tetragonal Nb8Cu (#139) by DFT-PBEsol -> average volume per atom 16.9 Å^3/atom
cubic Zr3InN (#221), -2% uniaxial strain along [001] by BEEF-vdW -> average volume per atom 18.6 Å^3/atom
tetragonal K2O (#136) by DFT (LDA) -> average volume per atom 23.4 Å^3/atom; vs observed: K2O (Fm-3m): volume = 22.22 Å³/atom (diffraction)
monoclinic MoRu6 (#12), -1.6% biaxial strain in the (001) plane by GFN1-xTB (tight binding) -> average volume per atom 14.6 Å^3/atom
hexagonal BaMoSe3 (#194), at 2 GPa by MS1 -> average volume per atom 25.4 Å^3/atom
trigonal Cd2Zn4S5Te (#143) by PET-OMAD-S (machine-learned potential) -> average volume per atom 22.2 Å^3/atom
tetragonal Co8Ru (#139) by DFT (r2SCAN) -> average volume per atom 11.3 Å^3/atom
orthorhombic Ca2PtO4 (#65), at 6 GPa by DFT (r2SCAN) -> average volume per atom 13.8 Å^3/atom